With hybrid DFT (HSE06), we obtain for InAl3AsSb3 (space group Cm) (+1% biaxial strain in the (001) plane) a computed minimum direct band gap of 0.994 eV, a ΔE vs. the undeformed cell of 1.825 meV atom⁻¹ and a mean in-plane normal stress in the tension-positive convention of 1.001 GPa.
With DFT-PBEsol, we obtain for Mg2Zn3CdO6 (space group P1, No. 1) (remark: doubtful) a ⟨ε_∞⟩ of 4.525 and a long-wavelength index of refraction (isotropic average) of 2.127.
Calculations on B4AsP3 (space group P63mc, No. 186) with DFT-PBEsol yield a v_L (polycrystal) of 10.06 km s⁻¹, a transverse wave speed c_T in a polycrystalline solid of 6.511 km s⁻¹ and an elastic-constant Debye temperature T_D of 928.1 K.
With DFT-PBEsol, we obtain for Be2Si2BiSb3 (space group C2, No. 5) a transverse wave speed c_T in a polycrystalline solid of 2.674 km s⁻¹ and an elastic-constant Debye temperature T_D of 302.6 K.
With SG4, we obtain for thallium(III) phosphate (TlPO4) (space group I-4, No. 82) an atomic volume of 17.8 Å³/atom. Experiment gives TlPO4 (Cmcm) a volume of 12.73 Å³/atom (diffraction).
Calculations on InGeS3 (space group C2/m, No. 12) ((001) biaxial strain, ε_∥ = -3%, ε_⊥ = 0) with HISS yield a computed minimum direct band gap of 2.448 eV.
Calculations on Ba2TiSnS6 (space group Fm-3m, No. 225) with MACE-MPA-0 (machine-learned potential) yield a wavenumber of the lowest-lying optical phonon at the Brillouin zone centre (negative if imaginary) of -87.75 1/cm.
Calculations on In4GaP3Sb2 (space group R3m, No. 160) (ε_biax = -0.8% in the (11-20) plane) with DFT-PBEsol yield a wavenumber of the lowest-lying optical phonon at the Brillouin zone centre (negative if imaginary) of 25.87 1/cm.